With PET-OMat-S (machine-learned potential), we obtain for Pt3CoGe2Si2 [Pm] (remark: without LO-TO splitting) a highest phonon wavenumber at q = 0 (without LO–TO splitting) of 350 cm-1.
With PET-OMAD-S (machine-learned potential), we obtain for ordered Ge0.25Si0.75 [P-6m2] (+1.5% (11-20) biaxial strain, out-of-plane dimension fixed) (remark: without LO-TO splitting) a highest phonon wavenumber at q = 0 (without LO–TO splitting) of 476 cm-1. Measurements on Ge0.25Si0.75 (diamond-type random alloy, Fd-3m) find a highest zone-centre phonon of 502 cm⁻¹ (film, 300 K, Raman scattering).
Calculations on HfO4Sn [Cmmm] with vdW-DF (remark: without LO-TO splitting) yield a highest phonon wavenumber at q = 0 (without LO–TO splitting) of 719 cm-1.
With SevenNet-0 (machine-learned potential), we obtain for ordered Hf0.75Zr0.25O2 [P1] (remark: without LO-TO splitting) a highest phonon wavenumber at q = 0 (without LO–TO splitting) of 704 cm-1.
Calculations on Ba2BiO6Ta [Pmm2] with rVV10 (remark: without LO-TO splitting) yield a highest phonon wavenumber at q = 0 (without LO–TO splitting) of 749 cm-1.
Calculations on CsCl-type AuZn (applied [001]–[110] shear of +1.5%) with MACE-MPA-0 (machine-learned potential) (remark: without LO-TO splitting) yield a highest phonon wavenumber at q = 0 (without LO–TO splitting) of 131 cm-1.
With DFT (PBE), we obtain for HfMgO3 [I4/mcm] (remark: without LO-TO splitting) a highest phonon wavenumber at q = 0 (without LO–TO splitting) of 901 cm-1.
With DFT (PBEsol), we obtain for GaMgO4Sc [R3m] (remark: without LO-TO splitting) a highest phonon wavenumber at q = 0 (without LO–TO splitting) of 662 cm-1.